Benchmark for Li2(BH4)(NH2) (R-3)

Volume
- calculated, DFT (r2SCAN): 8.83 Å³/atom
- lab: 9.33 Å³/atom (298 K, diffraction)